First-principles data

zincblende CdTe (space group F-43m); PBEsol; cell volume per atom: 34 Å^3/atom [lab value: volume = 34.01 Å³/atom (diffraction)]
Hf2CO (space group R-3m); PBE; computed VBM–CBM gap: 0.0 eV